Calculated properties

We ran PBEsol on PbSnCuBr6 (P312, trigonal) (at 8 GPa) and found that its lattice constant a is 6.528 Å, its unit cell dimension c is 6.054 Å, its volumetric mass density is 6.457 g cm⁻³, its mean nearest-neighbour distance is 2.537 Å and its average of the 6 shortest interatomic distances from the Cu site is 2.460 Å.

We ran PBE+D3(BJ) on AlBN2 (P-3m1, trigonal) (at 6 GPa) and found that its lattice constant a is 2.848 Å, its unit cell dimension c is 12.10 Å, its volumetric mass density is 2.572 g cm⁻³, its mean nearest-neighbour distance is 1.644 Å, its min. Al–1NN distance is 1.644 Å and its largest Al–ligand distance in the first coordination shell is 1.644 Å.

We ran PBEsol on GaScB2N4 (Amm2, orthorhombic) (+0.5% uniaxial strain along [010]) and found that its lattice constant a is 2.864 Å, its unit-cell parameter b is 5.677 Å, its unit cell dimension c is 8.823 Å, its volumetric mass density is 4.453 g cm⁻³, its mean nearest-neighbour distance is 1.718 Å and its min. B–1NN distance is 1.589 Å.

When TaNb2TiC4 (P2/m, monoclinic) is calculated with r2SCAN, the lattice constant a is 5.435 Å, the unit-cell parameter b is 3.139 Å, the unit cell dimension c is 5.447 Å, the volumetric mass density is 8.768 g cm⁻³, the mean nearest-neighbour distance is 2.210 Å and the β angle of the conventional unit cell is 109.5 degrees.

We ran PBE on TlCsAs2F12 (P-1, triclinic) (-1.2% biaxial strain in the (001) plane) and found that its lattice constant a is 5.197 Å, its unit-cell parameter b is 5.204 Å, its unit cell dimension c is 10.65 Å, its volumetric mass density is 4.221 g cm⁻³, its mean nearest-neighbour distance is 1.944 Å and its min. Tl–1NN distance is 3.076 Å.

We ran PBEsol on ZnMgAsF (P3m1, trigonal) (at 6 GPa) and found that its lattice constant a is 4.358 Å, its unit cell dimension c is 4.444 Å, its volumetric mass density is 4.171 g cm⁻³, its mean nearest-neighbour distance is 2.157 Å, its min. F–1NN distance is 2.095 Å and its largest F–ligand distance in the first coordination shell is 2.095 Å.

We ran PBE on TiRuO4 (P-421m) (-1% uniaxial strain along [001]) and found that its lattice constant a is 4.682 Å, its unit cell dimension c is 5.820 Å, its volumetric mass density is 5.543 g cm⁻³, its mean nearest-neighbour distance is 1.948 Å, its min. Ti–1NN distance is 1.949 Å and its largest Ti–ligand distance in the first coordination shell is 2.015 Å.

We ran PBEsol on AlVO3 (R32, rhombohedral) (+0.5% biaxial strain in the (0001) plane) and found that its lattice constant a is 4.943 Å, its unit cell dimension c is 13.13 Å, its volumetric mass density is 4.516 g cm⁻³, its mean nearest-neighbour distance is 1.920 Å, its min. V–1NN distance is 1.962 Å and its largest V–ligand distance in the first coordination shell is 2.063 Å.

When Sr2Ni7F18 (P-1) is calculated with PBE+U, the lattice constant a is 6.851 Å, the unit-cell parameter b is 7.246 Å and the unit cell dimension c is 7.451 Å.

When SnZnMgGeO6 (R3, rhombohedral) (at 6 GPa) is calculated with PBEsol, the lattice constant a is 5.108 Å, the unit cell dimension c is 13.66 Å, the volumetric mass density is 6.086 g cm⁻³, the mean nearest-neighbour distance is 1.938 Å, the min. Mg–1NN distance is 2.033 Å and the largest Mg–ligand distance in the first coordination shell is 2.119 Å.

We ran PBE on PbSr2O4 (I4/mmm, tetragonal) (at 4 GPa) and found that its lattice constant a is 4.233 Å, its unit cell dimension c is 12.57 Å, its mean nearest-neighbour distance is 2.184 Å and its average of the 6 shortest interatomic distances from the Pb site is 2.127 Å.

When Ag2CuSn (Pmm2) (-2% biaxial strain in the (001) plane) is calculated with PBE, the lattice constant a is 4.624 Å, the unit-cell parameter b is 5.868 Å, the unit cell dimension c is 5.210 Å, the volumetric mass density is 9.351 g cm⁻³, the mean nearest-neighbour distance is 2.860 Å and the min. Cu–1NN distance is 2.849 Å.

When ZrCu (Pm-3m, cubic) (-1% biaxial strain in the (111) plane) is calculated with PBEsol, the lattice constant a is 3.215 Å, the volumetric mass density is 7.738 g cm⁻³, the mean nearest-neighbour distance is 2.771 Å, the min. Cu–1NN distance is 2.771 Å, the largest Cu–ligand distance in the first coordination shell is 2.822 Å and the out-of-plane strain ε⊥ for the (111) orientation is 1.042 %. Experimentally, unstrained ZrCu (amorphous, metallic glass) has a density of 7.33 g/cm³. Experimentally, unstrained ZrCu (Pm-3m) has a = 3.256 Å (reference value quoted for comparison with XRD).

We ran PBE on Sc2Ni2Sn (P4/mbm) and found that its lattice constant a is 7.115 Å, its unit cell dimension c is 3.403 Å, its volumetric mass density is 6.285 g cm⁻³, its mean nearest-neighbour distance is 2.630 Å, its min. Sc–1NN distance is 2.685 Å and its largest Sc–ligand distance in the first coordination shell is 2.715 Å. In experiments on it, a = 7.093, c = 3.38 Å (diffraction).

When Sn5MgO6 (P4mm, tetragonal) (-0.8% biaxial strain in the (001) plane) is calculated with r2SCAN+D3(BJ), the lattice constant a is 3.789 Å, the unit cell dimension c is 14.33 Å, the volumetric mass density is 5.760 g cm⁻³, the mean nearest-neighbour distance is 2.145 Å, the min. Sn–1NN distance is 2.190 Å and the largest Sn–ligand distance in the first coordination shell is 2.242 Å.

We ran PBEsol on BaCuTiO4 (I4mm) (at 8 GPa) and found that its lattice constant a is 3.667 Å, its unit cell dimension c is 12.38 Å, its volumetric mass density is 6.238 g cm⁻³, its mean nearest-neighbour distance is 2.011 Å, its min. Ti–1NN distance is 2.004 Å and its largest Ti–ligand distance in the first coordination shell is 2.004 Å.

When Mn3S2Se (I-4m2, tetragonal) (-2.4% biaxial strain in the (001) plane) is calculated with PBE (remark: not the ground state), the lattice constant a is 3.960 Å, the unit cell dimension c is 17.75 Å, the volumetric mass density is 3.673 g cm⁻³, the mean nearest-neighbour distance is 2.453 Å, the min. Se–1NN distance is 2.546 Å and the largest Se–ligand distance in the first coordination shell is 2.546 Å.

When Zr2HfPb3Se9 (P3m1, trigonal) is calculated with r2SCAN, the lattice constant a is 7.407 Å, the unit cell dimension c is 9.431 Å, the volumetric mass density is 6.276 g cm⁻³, the mean nearest-neighbour distance is 2.655 Å, the min. Se–1NN distance is 2.583 Å and the largest Se–ligand distance in the first coordination shell is 2.884 Å.

We ran PBEsol on Bi2FeAlO6 (R3) (-1% biaxial strain in the (0001) plane) (remark: not the ground state) and found that its lattice constant a is 5.433 Å, its unit cell dimension c is 13.69 Å, its volumetric mass density is 8.498 g cm⁻³, its mean nearest-neighbour distance is 1.995 Å, its min. Bi–1NN distance is 2.301 Å and its largest Bi–ligand distance in the first coordination shell is 2.443 Å.

We ran LDA on Co5La (Cccm, orthorhombic) (-3.6% uniaxial strain along [010]) and found that its lattice constant a is 4.999 Å, its unit-cell parameter b is 8.131 Å, its unit cell dimension c is 7.717 Å, its volumetric mass density is 9.181 g cm⁻³, its mean nearest-neighbour distance is 2.406 Å and its min. La–1NN distance is 2.640 Å. Measurements on unstrained Co5La (P6/mmm) find a density of 8.03 g/cm³ (approximate).

When low-temperature 2H-MnBaO3 is calculated with PBEsol, the lattice constant a is 9.833 Å, the unit cell dimension c is 4.892 Å, the volumetric mass density is 5.844 g cm⁻³, the mean nearest-neighbour distance is 2.072 Å and the shortest Mn–X distance (X any atom) is 1.895 Å. Experiment gives MnBaO3 (P63cm) a = 9.847, c = 4.808 Å (diffraction). Experiment gives MnBaO3 (β, hexagonal, P63/mmc) a density of 6.07 g/cm³ (pycnometry).

We ran r2SCAN on SnCu3Ni3Li (Amm2, orthorhombic) (-2.4% biaxial strain in the (100) plane) and found that its lattice constant a is 4.257 Å, its unit-cell parameter b is 5.062 Å, its unit cell dimension c is 8.825 Å, its volumetric mass density is 8.598 g cm⁻³, its mean nearest-neighbour distance is 2.475 Å and its min. Cu–1NN distance is 2.453 Å.

When TiBi2MgO6 (R-3, rhombohedral) is calculated with PBEsol, the lattice constant a is 5.636 Å, the unit cell dimension c is 13.33 Å, the volumetric mass density is 7.965 g cm⁻³, the mean nearest-neighbour distance is 2.057 Å, the min. Ti–1NN distance is 1.963 Å and the largest Ti–ligand distance in the first coordination shell is 1.963 Å.

When AlB2N3 (Cm, monoclinic) (+1.2% biaxial strain in the (001) plane) is calculated with rev-vdW-DF2, the lattice constant a is 4.695 Å, the unit-cell parameter b is 8.036 Å, the unit cell dimension c is 3.193 Å, the volumetric mass density is 2.760 g cm⁻³, the mean nearest-neighbour distance is 1.533 Å and the min. Al–1NN distance is 1.850 Å.

We ran PBEsol on HgVLu (Fmm2, orthorhombic) (-3% biaxial strain in the (010) plane) and found that its lattice constant a is 4.819 Å, its unit-cell parameter b is 5.052 Å, its unit cell dimension c is 9.532 Å, its volumetric mass density is 12.21 g cm⁻³, its mean nearest-neighbour distance is 2.843 Å and its min. Lu–1NN distance is 2.887 Å.

We ran PBE+D3(BJ) on BeGeN2 (P-6m2, hexagonal) (remark: doubtful) and found that its lattice constant a is 3.046 Å and its mean nearest-neighbour distance is 1.758 Å.

When VTaTiSi6 (P2, monoclinic) (-1% biaxial strain in the (100) plane) is calculated with r2SCAN, the lattice constant a is 4.664 Å, the unit-cell parameter b is 6.413 Å, the unit cell dimension c is 4.641 Å, the volumetric mass density is 6.152 g cm⁻³, the mean nearest-neighbour distance is 2.493 Å and the min. Si–1NN distance is 2.461 Å.

We ran PBE on beta-FeB (Pnma) (+1% biaxial strain in the (001) plane) and found that its lattice constant a is 5.498 Å, its unit-cell parameter b is 2.977 Å, its unit cell dimension c is 3.975 Å, its volumetric mass density is 6.804 g cm⁻³, its mean nearest-neighbour distance is 1.969 Å and its min. B–1NN distance is 1.800 Å. As measured, FeB (Pnma) has a = 5.505 Å (powder XRD, on the paper's own axes). As measured, unstrained FeB (Pnma) has a density of 6.706 g/cm³ (X-ray).

We ran PBE on Al4GaAs4Sb (R3m, rhombohedral) (-1.6% biaxial strain in the (0001) plane) and found that its lattice constant a is 4.063 Å, its unit cell dimension c is 50.99 Å, its volumetric mass density is 4.098 g cm⁻³, its mean nearest-neighbour distance is 2.493 Å, its min. Sb–1NN distance is 2.586 Å and its largest Sb–ligand distance in the first coordination shell is 2.677 Å.

We ran rev-vdW-DF2 on TiMoTe4 (P-6m2) and found that its lattice constant a is 3.623 Å, its unit cell dimension c is 13.76 Å, its volumetric mass density is 6.944 g cm⁻³ and its mean nearest-neighbour distance is 2.756 Å.

When ZnF2 (P3121) is calculated with PBEsol (remark: doubtful), the lattice constant a is 5.007 Å and the unit cell dimension c is 6.022 Å.

When KSbO2S (P4mm, tetragonal) is calculated with PBE, the lattice constant a is 3.831 Å, the unit cell dimension c is 6.715 Å, the volumetric mass density is 3.790 g cm⁻³, the mean nearest-neighbour distance is 2.245 Å, the min. K–1NN distance is 2.791 Å and the largest K–ligand distance in the first coordination shell is 2.791 Å.